When BaSrZr2O6 (space group Amm2) (+2.4% biaxial strain in the (100) plane, other dimensions held) is calculated with HSE06@PBE, the calculated smallest direct gap is 5.538 eV.
We ran PBEsol on a sheet of As (+2% in-plane uniaxial strain perpendicular to the shortest lattice vector) and found that its electron effective mass is 0.39 m_e.
When KI (space group Pm3̄m) ((110) biaxial strain, ε = +1.6%) is calculated with GW (G0W0 from LDA), the calculated band gap is 5.16 eV. Experiment gives unstrained KI (Fm-3m) a band gap of 6.17 eV.
When ordered NiGe₀.₃₇₅Si₀.₆₂₅ (space group Cm) (-1.6% uniaxial strain parallel to [010]) is calculated with PBEsol, the lattice constant a is 11.30 Å, the lattice constant b is 6.616 Å, the lattice constant c is 5.256 Å, the density is 6.998 g/cm³, the mean distance to the nearest neighbour is 2.286 Å and the shortest distance from Si to its first shell of neighbours is 2.263 Å.
When ordered Hf₀.₇₅Zr₀.₂₅O₂ (space group P4̄2m) is calculated with r2SCAN (remark: doubtful), the hole mass (harmonic mean over directions) is 1.336 m_e.
When ordered Mg₀.₅Zn₀.₅ (space group P6₃/mmc) (uniaxial [0001] strain of +2.4%, laterally clamped) is calculated with MACE-MPA-0 (machine-learned potential), the energy relative to the unstrained cell is 1.935 meV/atom and the uniaxial stress, positive in tension is 1.373 GPa.
When Sr₂HfFeO₆ (space group Fm3̄m) (spin polarization neglected) is calculated with revPBE, the energy relative to the ferromagnetic start is 599.0 meV per Fe atom.
When TiO₂ (space group Pnma) is calculated with PBEsol, the shear modulus (Hill average) is 24.71 GPa, the Young's modulus (Hill average) is 66.53 GPa, the Poisson's ratio (Hill average) is 0.346, the longitudinal speed of sound in a polycrystal is 6.265 km/s, the transverse speed of sound in a polycrystal is 3.037 km/s and the elastic Debye temperature is 399.1 K. In experiments on TiO2 (P42/mnm), the Young's modulus is 285.1 GPa (Hill average of measured elastic constants). In experiments on TiO2 (phase not stated), the longitudinal speed of sound is 9.15 km/s (298 K) and the Debye temperature is 778 K (calorimetric). In experiments on TiO2 (rutile, P42/mnm), the shear modulus is 112.04 GPa (single crystal, 298 K, Hill average from single-crystal constants, ultrasonic pulse), the Poisson's ratio is 0.28 and the transverse speed of sound is 5.076 km/s (single crystal, 298 K, Hill average from single-crystal constants, Brillouin scattering).
We ran HSE06@PBE on Al₆P₅N (space group P31m) and found that its calculated smallest direct gap is 2.471 eV.
When FeMn₂Pt (space group Pmmm) is calculated with PBEsol (remark: not the ground state; doubtful), the volume is 11.7 Å³/atom.
When Cd₃HgZnTe₅ (space group Cm) is calculated with Stillinger-Weber (force field), the lowest optical phonon at the zone centre (negative if imaginary) is 40.28 cm⁻¹.
When ordered AlP₀.₅As₀.₅ (space group Cm) (at the lattice parameters of Ga₂PAs) is calculated with PBE, the hole mass (harmonic mean over directions) is 0.326 m_e.
When PtCo₆CuAl₈ (space group Pmmm) is calculated with SevenNet-l3i5 (machine-learned potential), the shear modulus (Hill average) is 60.43 GPa and the Young's modulus (Hill average) is 162.9 GPa.
When rock-salt PbTe (space group Fm-3m) is calculated with LDA, the volume is 32.2 Å³/atom. Experiment gives PbTe (Fm-3m) a volume of 29.18 Å³/atom (diffraction).
We ran PBE on wurtzite GaP (-1.2% uniaxial strain parallel to [112̄0]) and found that its volume is 20.7 Å³/atom. In the lab, unstrained GaP (F-43m) shows a volume of 20.24 Å³/atom (diffraction).
When PbZnSe2 (space group R3m) is calculated with rev-vdW-DF2, the electron effective mass is 0.23 m_e.
We ran GW (G0W0 from PBE) on zinc-blende CdS (space group F-43m) (-3% biaxial strain in the (111) plane) and found that its calculated smallest direct gap is 1.748 eV. Experiment gives unstrained CdS (zincblende, F-43m) a band gap of 2.4 eV (300 K, direct).
When LiV₂O₄ (space group Fd3̄m) is calculated with PBEsol, the volume is 9.7 Å³/atom. As measured, it has a volume of 10.00 Å³/atom (295 K, diffraction).
We ran PBEsol on cubic SrSnO₃ (space group Pm3̄m) and found that its density is 6.284 g/cm³. Measurements on SrSnO3 (orthorhombic, Pnma) find a density of 6.56 g/cm³ (powder, X-ray density).
We ran vdW-DF2 on Ga4PAs2Sb (space group Amm2) and found that its volume is 27.3 Å³/atom.
We ran PBE on Ta3Mo3N4 (space group P4mm) (+0.5% uniaxial strain along [110]) and found that its volume is 11.8 Å³/atom.
We ran PBE on Mg2HfSiO6 (space group R3) and found that its shear modulus (Hill average) is 88.27 GPa, its Young's modulus (Hill average) is 221.9 GPa, its elastic constant C11 is 330.8 GPa, its elastic constant C12 is 134.3 GPa and its elastic constant C13 is 65.33 GPa.
We ran PBE0@PBE on AuBiSn₂O₆ (space group Pmm2) and found that its calculated smallest direct gap is 2.184 eV.
When Zn₂InGaAl₂O₈ (space group Pm) is calculated with PBE0@PBE, the calculated smallest direct gap is 4.405 eV.
We ran PET-MAD-S 1.6 (machine-learned potential) on ScBAlN₃ (space group P3m1) and found that its volume is 8.4 Å³/atom.
When ZnSiO3 (space group Ibam) (started as C2/c) is calculated with PBEsol (remark: doubtful: it includes the strain energy of another functional's geometry), the energy relative to the Ibam structure is -0.040 meV/atom.
When t-ZrO₂ ((110) biaxial strain, ε = -1%) is calculated with PBEsol, the lowest optical phonon at the zone centre (negative if imaginary) is 136.3 cm⁻¹, the mean electronic relative permittivity is 5.622 and the long-wavelength refractive index (mean over directions) is 2.371. When ZrO2 (tetragonal, P42/nmc) is measured, the refractive index is 2.05 (film, visible region, approximate). When unstrained ZrO2 (tetragonal, P42/nmc) is measured, the electronic permittivity is 4.9 (average over directions).
When alpha-Si₃N₄ (-1% uniaxial strain parallel to [0001]) is calculated with PBEsol, the energy relative to the unstrained cell is 1.317 meV/atom and the uniaxial stress, positive in tension is -3.886 GPa.
We ran r²SCAN+rVV10 on zinc-blende AlSb (uniaxial [110] strain of +1.6%, laterally clamped) and found that its energy relative to the unstrained cell is 2.392 meV/atom and its uniaxial stress, positive in tension is 1.631 GPa.
We ran LAK on a sheet of MoS3 and found that its electron affinity is 5.47 eV.
When MgCuZn (space group Imma) ((001) biaxial strain, ε = +1.6%) is calculated with PBEsol, the volume is 15.0 Å³/atom.
When ordered Ge₀.₂₅Si₀.₇₅O₂ (space group Cmmm) is calculated with GW (G0W0 from PBE), the calculated smallest direct gap is 6.630 eV.